DFT results

## cubic NiSi2 [#225]
PBEsol results
average volume per atom: 13.0 A^3/atom
expt.: volume 13.17 Å³/atom (diffraction)

## monoclinic Y2AlGaN4 [#6]
SevenNet-l3i5 (machine-learned potential) results
average volume per atom: 14.9 A^3/atom

## IrNi2Au [Pmmm], at 4.5 GPa
PBE results
average volume per atom: 13.3 A^3/atom

## tetragonal WTiGe2Si2 [#99]
PBEsol results
average volume per atom: 14.4 A^3/atom